First-principles data

## TaNi7 (P-6m2)
MACE-MPA-0 (machine-learned potential) results
E$_{form}$: -0.13 eV/atom

## Cu$_{2}$GaNi$_{3}$ (Cmmm)
HLE17 results
mean density of states in a window of roughly ±0.2 eV centred on E$_{F}$: 0.411 states/eV per atom

## tantalum(IV) selenide (R$\bar{3}$m), +0.8% (0001) biaxial strain
r²SCAN+rVV10 results
calculated bandgap: 0.00 eV
experiment: unstrained TaSe2 (2H, P63/mmc): band gap 0 eV (a metal, no gap)

## AlC$_{2}$RuZr$_{4}$ (P$\bar{6}$m2)
r2SCAN meta-GGA results
atomic volume: 16.5 A^3/atom

## C10H12Cl2AgN4O2 (P-1, No. 2)
rVV10 results
E$_{form}$: -0.22 eV/atom

## CoFeNi$_{4}$Pt$_{4}$ (P4mm)
rMS-RPBEl results
remark: doubtful: it includes the strain energy of another functional's geometry
E$_{form}$: -0.13 eV/atom

## InPS3 (Immm)
r2SCAN meta-GGA results
median optical excitation energy: 5.199 eV

## double perovskite strontium yttrium tantalate, 4 GPa
HSE06+BSE results
binding energy of the first direct exciton: 0.745 eV
E$_{X}$ (lowest bright state): 5.029 eV
n at 589 nm including e–h interaction: 2.113

## Au2Ag3 (P2/m)
SevenNet-l3i5 (machine-learned potential) results
Debye characteristic temperature from elastic data: 158.2 K

## Ta4Pd (I4/m)
MACE-MPA-0 (machine-learned potential) results
softest optical mode frequency at q = 0 (negative if unstable): 94.99 cm⁻¹

## NbO$_{6}$VZn (Cm), uniaxial strain ∥ [100]: -1%
DFT (PBEsol) results
calculated bandgap: 2.23 eV

## hafnium germanate (C2/m)
G0W0+BSE results
binding energy of the first direct exciton: 0.603 eV
E$_{X}$ (lowest bright state): 5.967 eV
spectral reflectance at 589 nm: 10.05 %
refractive index at a wavelength of 589 nm: 1.928

## Ag7Ni2 (Fmmm)
EAM (force field) results
softest optical mode frequency at q = 0 (negative if unstable): 81.51 cm⁻¹

## C$_{2}$N$_{2}$RuW$_{3}$ (P3m1)
OFR2 results
mean density of states in a window of roughly ±0.2 eV centred on E$_{F}$: 0.488 states/eV per atom

## HfMoTe$_{6}$V (P3m1)
optB88-vdW results
mean density of states in a window of roughly ±0.2 eV centred on E$_{F}$: 0.574 states/eV per atom
near-E$_{F}$ spin polarization: 42.84 %
maximum site-projected spin moment: 1.573 Bohr magnetons

## Hg4ZnSeTe4 (I-4m2), -1% biaxial strain in the (001) plane
Stillinger-Weber (force field) results
atomic volume: 31.2 A^3/atom

## BaP2HfO6 (R-3)
r2SCAN meta-GGA results
E$_{form}$: -2.85 eV/atom

## NbS2 (R-3m), +3% uniaxial strain along [1-100]
r²SCAN+D3(BJ) results
lattice constant a: 3.440 Å
cell length c: 18.05 Å
mass density: 4.309 g/cm^3
mean nearest-neighbour distance: 2.475 Å
shortest bond length from S to its first coordination sphere: 2.475 Å
longest S–neighbour distance in the first coordination sphere: 2.490 Å
experiment: unstrained NbS2 (phase not stated): density 4.4 g/cm³

## copper selenophosphate (I$\bar{4}$2m)
DFT (PBEsol) results
remark: without LO-TO splitting
highest-frequency Γ mode without LO–TO splitting: 349 cm⁻¹

## Ag$_{2}$LiS$_{3}$SeV (Cm)
PET-OMAD-S (machine-learned potential) results
bulk modulus: 19 GPa

## Cu$_{2}$HgS$_{4}$Ti (I$\bar{4}$2m), uniaxial strain ∥ [100]: +1.5%
SevenNet-l3i5 (machine-learned potential) results
atomic volume: 20.7 A^3/atom

## Cu$_{4}$PdPtZn$_{6}$ (I4/mmm)
HISS results
calculated bandgap: 0.00 eV

## Cu6Si2O7 (P2/c)
r2SCAN meta-GGA results
orientationally averaged effective hole mass (harmonic average): 2.830 mₑ

## Zr2PbP (P63/mmc), -1% biaxial strain in the (10-10) plane
DFT (PBEsol) results
remark: doubtful: the average over energy may be far from the value at the Fermi level itself, and can even change the other way
mean density of states in a window of roughly ±0.2 eV centred on E$_{F}$: 0.690 states/eV per atom

## YRu3AlSn (P6/mmm)
MS2 results
remark: doubtful: it includes the strain energy of another functional's geometry
E$_{form}$: -0.24 eV/atom

## AsCaGa$_{2}$O$_{7}$P (R3)
SevenNet-0+D3(BJ) (machine-learned potential) results
E$_{form}$: -1.97 eV/atom

## ordered Hf$_{0.75}$Ti$_{0.25}$O$_{2}$ (Cmmm)
PBEsol+DMFT results
largest long-lived d-shell local moment in the paramagnetic state: 0.000 Bohr magnetons
largest instantaneous d-electron local moment: 1.137 Bohr magnetons

## AlFeGe (P4/nmm)
vdW-DF3-opt1 results
mean density of states in a window of roughly ±0.2 eV centred on E$_{F}$: 0.613 states/eV per atom
Voigt–Reuss–Hill shear modulus: 80.38 GPa
isotropic Young's modulus in the Voigt–Reuss–Hill (VRH) scheme: 202.4 GPa
elastic constant C$_{11}$: 251.1 GPa
elastic constant C$_{12}$: 54.02 GPa
elastic constant C$_{13}$: 93.31 GPa

## O$_{10}$SnTaZr$_{3}$ (R3m)
MACE-MPA-0 (machine-learned potential) results
Voigt–Reuss–Hill shear modulus: 74.52 GPa
isotropic Young's modulus in the Voigt–Reuss–Hill (VRH) scheme: 196.8 GPa
elastic constant C$_{11}$: 293.2 GPa
elastic constant C$_{12}$: 109.0 GPa
elastic constant C$_{13}$: 150.8 GPa
elastic constant C$_{33}$: 240.3 GPa

## Pb6S5Se (C2/m), -0.8% uniaxial strain along [100]
DFT (PBEsol) results
remark: doubtful: the gap is so narrow that the bands may be crossed or inverted
calculated E$_{g}$ (direct): 0.179 eV

## pyrite lithium superoxide, 5 GPa
DFT (PBEsol) results
atomic volume: 8.4 A^3/atom
experiment: LiO2 (Fm-3m) at ambient pressure: volume 8.59 Å³/atom (diffraction)

## SiGeO4 (P21/c), on the lattice of TiGeO4
SCAN results
orientationally averaged effective hole mass (harmonic average): 1.449 mₑ